First-principles data

At the r2SCAN level, the Ta_Hf defect (site 3 of 4) in Hf4SSe3Te4 (Pm, no. 6) (on 1 of 8 sublattice sites) shows a computed energy of the lowest unoccupied state relative to the highest occupied state of 0.000 eV.
According to HISS+SOC, the (100) surface plane of VTe4 (P4/mcc, no. 124) (t_film = 12.7 Å) (remark: doubtful: it includes the strain energy of another functional's geometry) has a surface energy per unit area of 0.1 J m⁻².
At the PBEsol level, Mg5ZnIn2 (C2/m, no. 12) shows a density of states N(E) averaged over approximately E_F ± 0.4 eV of 0.381 states/eV per atom.
At the HISS level, the (10-11) surface plane of CuAl4 (R-3m, no. 166) (t_film = 7.3 Å) shows a computed energy band gap of 0.0 eV.
At the HSE06 level, the (001) surface of AgNiO2 (C2/c) (5.0 Å film) shows a net magnetization of 0.2 μB per atom.
In experiments on CdS (P63mc), the ionisation energy is 7.26 eV (photoemission). According to r2SCAN, the (11-20) surface plane of CdS (R3m, no. 160) (t_film = 6.2 Å) has a valence band maximum below the vacuum level of 6.3 eV.
According to mBJ, the Li_Sb^{×} defect in NaLi2Sb (Fm-3m, no. 225) (32-site supercell) has a largest single-site spin moment (m_max) of 0.112 Bohr magnetons.
According to PBEsol, SrMoF6 (Fm-3m, no. 225) has a density of states N(E) averaged over approximately E_F ± 0.2 eV of 0.960 states/eV per atom, an electron spin polarization in an energy window around E_F of 100 %, an isotropic shear modulus μ (Hill approximation) of 18.57 GPa, a polycrystalline Young's modulus (Hill) of 49.82 GPa, a C11 of 137.1 GPa and a C12 of 10.07 GPa.
At the PBEsol level, the V_Se^{×} defect (site 4 of 5) in SnGe7Se7Te (Pmm2, no. 25) (32-atom simulation cell, with respect to the elemental phases) shows an E_form of 1.8 eV.
According to r2SCAN, the (010) surface plane of TiNbNi (Ima2, no. 46) (t_film = 12.1 Å) has an E_vac − E_F of 3.5 eV.
According to HISS, the (110) surface plane of Ir3Ni (P4/mmm, no. 123) (t_film = 5.7 Å) has an E_vac − E_F of 5.4 eV.
According to LDA, the Si_C defect in Ti3AlC (Cmcm, no. 63) (on 1 of 6 sublattice sites) (remark: doubtful: it includes the strain energy of another functional's geometry) has an energy of substitution of 2.5 eV.
At the HSE06 level, the In_Cd defect (site 1 of 5) in Cd5ZnSe6 (P1, no. 1) (on 1 of 10 sublattice sites) shows a computed width of the largest electronic gap close to E_F of 1.209 eV and a computed energy of the lowest unoccupied state relative to the highest occupied state of 0.000 eV.
At the HSE06 level, the Si_Ge defect in Ca5GaGe2 (I4/mcm, no. 140) (on 1 of 8 sublattice sites) (remark: doubtful: it includes the strain energy of another functional's geometry) shows an energy of substitution of 0.4 eV.
According to HSE06, the (100) surface of VBiO3 (Pnma) (11.2 Å film) (remark: doubtful: this k-mesh is coarse for a metal) has an EA of 3.0 eV.
According to HSE06, a sheet of CaTlI3 (P2_1/m, no. 11) (4-layer stack) has a valence band maximum below the vacuum level of 6.4 eV.